Simulation summary

At the DFT-r2SCAN level, BaAg2SnS4 [I222] shows a volume of 25.4 Å³ per atom. In the lab, it shows a volume of 24.78 Å³/atom (diffraction).
According to DFT-PBE, LuTaO4 (lutetium orthotantalate) [P2/c] (remark: doubtful) has a lattice constant a of 5.034 Å. When LuTaO4 (P2/c) is measured, a = 5.237, b = 5.424, c = 5.058 Å (M'-type fergusonite, P2/a, ceramic, P2/a setting, powder XRD, on the paper's own axes).
At the DFT-PBE level, a nanosheet of GaI3 (gallium(III) iodide) shows an ionization energy of 6.20 eV.
At the SevenNet-l3i5 (machine-learned potential) level, In2Ga3P5 [C2] shows a lowest optical phonon at the zone centre (negative if imaginary) of 83.44 cm⁻¹.
At the PBE+D3(BJ) level, InTaS2Se2 [Pm] shows a volume of 23.4 Å³ per atom.
At the GW (G0W0 from PBE) level, cubic dirubidium selenide shows a theoretical smallest direct gap of 3.527 eV.
At the DFT-PBEsol level, Lu2InGaO6 [P-6m2] shows a theoretical smallest direct gap of 2.168 eV.
According to MACE-MPA-0 (machine-learned potential), Zr3C2 [P63/mmc] has a lowest optical phonon at the zone centre (negative if imaginary) of -36.06 cm⁻¹.
At the r2SCAN+D3(BJ)-ATM level, a nanosheet of SnSeS (+0.75% biaxial strain in its plane) shows an ionization energy of 6.55 eV.
At the rev-vdW-DF2 level, WMoTe4 [P-6m2] shows a volume of 25.4 Å³ per atom.
According to BLYP, Pb2ZrTiO6 (lead zirconate titanate 50/50) [R3m] has a volume of 14.5 Å³ per atom.
According to PBE+D3(BJ), ZrPtS2Se2 [P2/m] has a formation energy of -0.88 eV per atom.
At the WC level, Ga3YN4 [Cm] shows a hole mass (harmonic mean over directions) of 1.732 m_e.
According to DFT-PBEsol, La2CuZrS6 [Fm-3m] has a density of 4.924 g/cm³, a mean distance to the nearest neighbour of 2.512 Å, a lattice constant a of 9.447 Å and a mean distance from the Zr site to its 6 nearest neighbours of 2.437 Å.
According to DFT (LDA), Bh CoPt (at 2 GPa) has a density of states within about 0.2 eV of the Fermi level of 1.012 states/eV per atom, a mean Fermi velocity of 3.606 10⁵ m/s, a spin polarisation near the Fermi level of -62.80 % and a largest spin moment on one atom of 1.853 μB. Measurements on CoPt (CuAuI type, P4/mmm) at ambient pressure find an ordered moment of 1.6 μB (for Co, atomically ordered).
According to DFT-PBE, hexagonal tripotassium bismuthide [P63/mmc] (on the lattice of K3Sb) has a mean distance to the nearest neighbour of 3.561 Å and a mean distance from the Bi site to its 11 nearest neighbours of 3.781 Å.
At the DFT (LDA) level, ZrSi [P63/mmc] (+0.8% biaxial strain in the (0001) plane) shows an energy relative to the unstrained cell of 1.024 meV/atom and a mean in-plane stress, positive in tension of 1.166 GPa.
At the DFT-PBEsol level, Pb4GeSn3 [P2] shows a formation energy of 0.21 eV per atom.
At the DFT-PBEsol level, LaYTaNbO8 [P2] (+1.5% biaxial strain in the (001) plane, other dimensions held) shows a theoretical band gap of 3.50 eV.
At the PET-OMAD-S (machine-learned potential) level, PbSi4C5 [P3m1] shows a bulk modulus of 183 GPa.
According to SevenNet-0 (machine-learned potential), Ta2AsP [P-6m2] (+3% uniaxial strain along [11-20]) has a lowest optical phonon at the zone centre (negative if imaginary) of 104.1 cm⁻¹.
According to MACE-MPA-0+D3(BJ) (machine-learned potential), ScGaO3 [I4/mcm] (remark: without LO-TO splitting) has a highest zone-center phonon of 859 cm⁻¹.
At the revPBE level, fluorite-type cobalt disilicide [Fm-3m] (+1% biaxial strain in the (001) plane, other dimensions held) shows a density of states within about 0.2 eV of the Fermi level of 0.363 states/eV per atom, a mean Fermi velocity of 7.196 10⁵ m/s, an energy relative to the unstrained cell of 2.952 meV/atom and a mean in-plane stress, positive in tension of 3.580 GPa.
At the DFT-PBEsol level, Co4NiGe [P-6m2] (at 5 GPa) shows a magnetic moment of 0.85 μB per atom.
According to DFT-PBE, fluorite-type PtIn2 has a volume of 22.5 Å³ per atom. Experimentally, it has a volume of 21.48 Å³/atom (diffraction).
According to DFT-PBEsol, SnSi7 [Amm2] (+1% biaxial strain in the (001) plane) (remark: doubtful: differences from other cells or methods may come from unequal k-meshes, smearings or other settings; without LO-TO splitting) has a highest zone-center phonon of 480 cm⁻¹.
At the DFT-PBEsol level, Pd2NiPtGe4 [Pm] (-0.8% biaxial strain in the (001) plane) shows a volume of 15.2 Å³ per atom.
According to DFT-PBE, AlBiFe2O6 [R3] has a largest spin moment on one atom of 3.485 μB.
According to GW (G0W0 from PBE), rock-salt strontium monoselenide (at 1 GPa) has a theoretical band gap of 3.52 eV. In experiments on SrSe (NaCl type, Fm-3m) at ambient pressure, the band gap is 3.81 eV (single crystal, 2 K, indirect, X conduction band to Γ valence band).
At the TASK level, GaBAs2 [P-4m2] shows a hole mass (harmonic mean over directions) of 0.174 m_e.
At the WC level, layered LiTiO2 (on the lattice of LiMoO2) shows a density of states within about 0.2 eV of the Fermi level of 0.305 states/eV per atom and a mean Fermi velocity of 4.784 10⁵ m/s.
At the DFT-PBEsol level, GaAlN2 [P3m1] (+1% uniaxial strain along [1-100]) shows an energy relative to the unstrained cell of 0.997 meV/atom and a uniaxial stress, positive in tension of 3.041 GPa.